orthorhombic TiZrGe [Cmcm] by LDA -> N(E) within ~0.4 eV of EF 1.155 states/eV per atom
tetragonal MnFeCo2Ni2 [P4mm], SL with (m, n) = (1, 1) by PBEsol (remark: doubtful) -> E_f 0.03 eV atom⁻¹
Ni2In-type MnNiGe by PBE -> volume per atom 12.6 Å³ per atom
Ni2InSb [Pmn21] by LDA (remark: doubtful: it relaxed to a cell whose proportions differ from the given one's by over 8%) -> E_f -0.21 eV atom⁻¹
orthorhombic In2Al2As2BiSb [Pmm2], SL with (m, n) = (1, 1) by BLYP+D3(BJ) -> E_f -0.19 eV atom⁻¹
orthorhombic ZrSnSe2S2 [Cmm2], SL with (m, n) = (2, 2) by PBEsol -> N(E) within ~0.4 eV of EF 0.216 states/eV per atom
hexagonal Li2CuAgF4 [P-6m2], SL with (m, n) = (1, 1) by PBEsol -> volume per atom 10.0 Å³ per atom
BiSbSTe2, sheet, two layers, turned 180°, Te over Te by MACE-MPA-0+D3(BJ) (machine-learned potential) -> bilayer E_bind per unit area 0.246 J m-2
Y2Al2SiGe [C2/m], 2 + 2 superlattice by PBE -> volumetric mass density 4.582 g cm⁻³, mean NN distance 2.768 Å, unit cell dimension a 10.39 Å, cell parameter along the b axis 4.035 Å, lattice parameter c 11.50 Å, β (conventional cell) 90.01 degrees
InSbSe2Te, sheet, two layers, turned 180°, Te over Se by HSE06 -> calculated direct band gap 0.719 eV
monoclinic Cd2SSe [C2/m] by PBE -> S–neighbour distance averaged over the 6 closest atoms 2.779 Å
InGaS2, sheet, two layers, parallel, S over S by LDA (remark: doubtful) -> valence band maximum below the vacuum level 6.00 eV
Zr2S2SeTe [P3m1] by PBE+D3(BJ) -> E_f -1.38 eV atom⁻¹
hexagonal CrN [P6_3/mmc] by LDA -> E_f -0.98 eV atom⁻¹; vs expt.: CrN (Fm-3m): formation enthalpy -117 kJ/mol (298 K)
rhombohedral PdBrCl [R-3m], SL with (m, n) = (4, 4) by vdW-DF-cx (remark: doubtful) -> N(E) within ~0.4 eV of EF 1.380 states/eV per atom
vacancy-ordered double perovskite Cs2WCl6 [Fm-3m] by r²SCAN -> volume per atom 30.4 Å³ per atom; vs expt.: volume 29.87 Å³/atom (293 K, diffraction)